Experimentally, PuSb (Fm-3m) has a saturation moment per atom of 0.335 μB (magnetization along the easy [100] axis).
Q: What does GGA-PBEsol give for rock salt plutonium monoantimonide?
A: The magnetic moment per atom is 2.51 μ_B/atom.

Task: estimate the BEEF-vdW result for Co₂Ni in I4₁/amd.
Answer: magnetic moment per atom 1.29 μ_B/atom

Q: What does HSE give for Mg₂FeGa₃ in P6₃/mmc?
A: The magnetic moment per atom is 0.37 μ_B/atom.

Q: What does r²SCAN give for a (110) film of Mn2FeGe (about 8 Å thick)?
A: The magnetic moment per atom is 1.98 μ_B/atom.

Q: What does GGA-PBEsol give for the (010) surface of CrCo5 in Cm (6.2 Å film) (remark: doubtful: the cells may be in different spin or electronic states, so their differences needn't come from the stated change)?
A: The magnetic moment per atom is 1.18 μ_B/atom.

Task: estimate the rMS-RPBEl result for the (100) face of CaCo₂B₂N in I4/mmm (6.9 Å film).
Answer: magnetic moment per atom 0.28 μ_B/atom

Task: estimate the PBEsol+SOC result for the (100) face of Co₂Pt₂Ni₃ in C2/m (4.0 Å film).
Answer: magnetic moment per atom 1.00 μ_B/atom

Q: What does DFT-LDA give for EuTl₃ in Pm-3m?
A: The magnetic moment per atom is 1.75 μ_B/atom.

Task: estimate the r2SCAN+D3(BJ)-ATM result for the (001) face of VAlO₃ in P2₁/m (14.0 Å film) (remark: not the ground state).
Answer: magnetic moment per atom 0.40 μ_B/atom

Q: What does HSE give for the (110) face of HfRuFeGa in F-43m (4.3 Å film)?
A: The magnetic moment per atom is 0.67 μ_B/atom.

Q: What does DFT-LDA give for the (100) face of BaMnPF in P4/nmm (7.9 Å film)?
A: The magnetic moment per atom is 0.64 μ_B/atom.

Task: estimate the GGA-PBEsol result for Co₃Pt₃Ni in R3m.
Answer: magnetic moment per atom 0.97 μ_B/atom